| crystal | space group | method | bandgap (r2SCAN, SOC not included) [eV] | measured |
|---|---|---|---|---|
| PaMnH6 | R-3m | r²SCAN | 0.57 | - |
| AgAl₃As₂Te₂ | #115 | r²SCAN | 1.17 | - |
| LaRhS₃ | #62 | r²SCAN | 0.86 | - |
| claudetite I (As₂O₃) | - | r²SCAN | 3.14 | band gap 4.0 eV (monoclinic) |
| Zn3In2Se6 | R3 | r²SCAN | 1.42 | - |
| Ba₄ZrSe₆ | #167 | r²SCAN | 1.84 | - |
| CaBeAsF | #129 | r²SCAN | 1.57 | - |
| C2H4N4S | P21/c | r²SCAN | 3.61 | - |
| Li₆H₄O | #63 | r²SCAN | 4.29 | - |
| TaTe₂Cl₆ | #2 | r²SCAN | 0.98 | - |
| vacancy-ordered double perovskite Cs₂ZrCl₆ | - | r²SCAN | 4.05 | Cs2ZrCl6 (Fm-3m): optical gap 4.77 eV (nanostructure, UV-visible absorption onset) |
| ordered Ba₀.₈Ca₀.₂Te | #166 | r²SCAN | 1.86 | - |
| KHgI3 | Pna21 | r²SCAN | 2.32 | - |
| Cs3AuHF | P21/m | r²SCAN | 2.63 | - |
| BaSrCaMgSi₂O₈ | #156 | r²SCAN | 5.74 | - |
| CsGa(SeO3)2 | C2/m | r²SCAN | 4.71 | - |
| Rb₂IrAgH₆ | #164 | r²SCAN | 3.19 | - |
| TlAlS2 | C2/c | r²SCAN | 2.21 | - |
| NaSr2IO6 | P21/c | r²SCAN | 3.59 | - |
| AuPS₄ | #2 | r²SCAN | 1.16 | - |
| Ba₂ZnV₂O₈ | #14 | r²SCAN | 3.90 | - |
| C₉H₁₈ClNO₂ | #4 | r²SCAN | 5.54 | - |
| Y₂MoO₆ | #15 | r²SCAN | 2.39 | - |
| LiC₄PN₄F₂ | #57 | r²SCAN | 6.29 | - |